DFT results

With r²SCAN+rVV10, we obtain for trigonal ordered CdTe0.8Se0.2 (P3m1) a formation energy of -0.5 eV/atom. Calculations on BeSnN2 (I-42d) with HSE06 yield a calculated Eg of 2.5 eV. Calculations on orthorhombic BaVOF4 (Fdd2) with r²SCAN+U (remark: the magnetic order is undecided) yield a magnetic moment per atom of 0.1 μB/atom. Calculations on cubic Zr2TcRu (Fm-3m) with r2SCAN yield a ρ_calc of 9.09 g/cm³, an energy above the lowest-energy combination of other phases of -11 meV per atom, an E_coh per atom of 6.57 eV/atom and a total DOS at the Fermi energy of 0.41 per eV per atom. Calculations on orthorhombic ordered Sr0.75Ca0.25S (Cmmm) with derived from AFQMC on cohesion (with the RPA's size correction) yield an electron correlation contribution to the cohesive energy of 1.29 eV/atom. With TASK, we obtain for monoclinic Sn2OF5 (C2/m) a calculated TASK band gap indirectness (E_dir − Eg) of 0.55 eV. With r2SCAN, we obtain for rhombohedral RbIrS2 (R-3m) a magnetic moment per atom of 0.0 μB/atom. Calculations on spinel MnRh2O4 with the RPA on formation and cohesion (on r²SCAN's orbitals) yield a RPA cohesive energy of 4.59 eV/atom. With derived from DFT (r²SCAN), we obtain for cubic ordered AlAs0.875P0.125 (F-43m) a r²SCAN bandgap before the G₀W₀ correction of 1.74 eV. With r2SCAN, we obtain for tetragonal TaIr2Zn (I4/mmm) an incompressibility of 274 GPa. Calculations on cubic AsTe (Fm-3m) with the RPA on the bulk modulus (on r²SCAN's orbitals) yield a RPA bulk modulus of 68.1 GPa. With r2SCAN, we obtain for hexagonal K6MnTe4 (P63mc) a volume per atom of 40 A^3/atom. Experiment gives K6MnTe4 (P63mc) a volume of 39.30 Å³/atom (diffraction). Calculations on orthorhombic IrVO5 (Pnma) with r²SCAN+U yield a shear modulus μ of 50 GPa and a Young's modulus of 128 GPa. Calculations on hexagonal ZrNiIr (P63/mmc) with r2SCAN yield an incompressibility of 221 GPa. With r²SCAN+D4, we obtain for the (011) surface of P4Se5 (Pna21) a surface energy of 0.2 J/m2. Calculations on orthorhombic CoAlSi (111) (Pnma) (no spin) with r2SCAN yield a surface energy of 1.8 J/m2.